The (100) surface of InGa2N3 (No. 36) (14.9 Å film) was studied in WC, where its ionisation energy equals 6.04 eV.
Within LDA, the (11-20) surface of ordered Mg0.75Zn0.25O (No. 156) (4.8 Å film) is found to have an ionisation energy of 5.61 eV.
The (100) surface of ordered Ga0.2Al0.8P0.6As0.4 (No. 44) (5.9 Å film) was studied in PBE, where its ionisation energy equals 5.46 eV.
As measured, GaTe (C2/m) has an ionisation energy of 4.95 eV. Within PBE+D3(BJ), a sheet of GaTe (R3m) (1 layer) is found to have an ionisation energy of 5.32 eV.
The (110) surface of ordered NaBr0.5Cl0.5 (No. 123) (5.8 Å film) was studied in PBE+D3, where its ionisation energy equals 6.85 eV.
Within SCAN, the (001) surface of rock-salt lead(II) selenide (No. 225) (12.4 Å film) is found to have an ionisation energy of 4.64 eV.
The (001) surface of baddeleyite (zirconium oxide) (5.2 Å film) was studied in PBE, where its ionisation energy equals 6.90 eV.
Measurements on ZnS (phase not stated) find an ionisation energy of 7.6 eV. The (10-10) surface of wurtzite zinc(II) sulfide (No. 186) (13.3 Å film) was studied in PBEsol, where its ionisation energy equals 6.04 eV.
Within r2SCAN, the (0001) surface of ScInO3 (No. 148) (19.1 Å film) is found to have an ionisation energy of 6.38 eV.
The (010) surface of magnesium germanium phosphide (No. 33) (16.3 Å film) was studied in r2SCAN, where its ionisation energy equals 5.65 eV.
Within PBEsol, a nanosheet of ordered In0.5Ga0.5Se (remark: doubtful) is found to have an ionisation energy of 6.07 eV.
Experiment gives HgTe (F-43m) an ionisation energy of 5.5 eV (photoelectric threshold). Within HSE06, the (11-20) surface of wurtzite mercuric telluride (9.2 Å film) is found to have an ionisation energy of 5.46 eV.
Within PBE, the (010) surface of ordered Ga0.5Al0.5N (No. 8) (6.3 Å film) is found to have an ionisation energy of 5.85 eV.
A sheet of CrSiS3 was studied in WC (remark: not the ground state), where its ionisation energy equals 5.88 eV.
Experiment gives GaSe (phase not stated) an ionisation energy of 5.4 eV. A nanosheet of beta-gallium(II) selenide (No. 194) (2 layers) was studied in r2SCAN+D3(BJ), where its ionisation energy equals 5.71 eV.
Within LDA, the (110) surface of chalcopyrite-type ZGP (7.8 Å film) is found to have an ionisation energy of 5.52 eV.
Within r2SCAN, the (11-20) surface of ordered In0.5Al0.5N (No. 156) (5.0 Å film) is found to have an ionisation energy of 5.27 eV.
The (11-20) surface of ordered Hg0.8Zn0.2S (No. 160) (4.2 Å film) was studied in PBE, where its ionisation energy equals 5.73 eV.
Within PBEsol, a nanosheet of SnPtTeSSe2 (remark: doubtful) is found to have an ionisation energy of 5.36 eV.
The (001) surface of rock-salt CaSe (Fm-3m) (8.8 Å film) was studied in r2SCAN, where its ionisation energy equals 4.98 eV.
Measurements on Fe2O3 (hematite (alpha, corundum type), R-3c) find an ionisation energy of 6.6 eV (film, photoelectron spectroscopy). The (0001) surface of hematite (iron sesquioxide) (8.8 Å film) was studied in r2SCAN, where its ionisation energy equals 3.64 eV.
A nanosheet of β-zirconium nitride chloride (2 layers) was studied in LDA, where its ionisation energy equals 6.68 eV.
The (110) surface of thortveitite-type magnesium pyroarsenate (No. 12) (10.4 Å film) was studied in PBE, where its ionisation energy equals 7.63 eV.
In experiments on CdTe (phase not stated), the ionisation energy is 5.78 eV (photothreshold). The (11-20) surface of wurtzite cadmium telluride (9.3 Å film) was studied in PBE, where its ionisation energy equals 5.43 eV.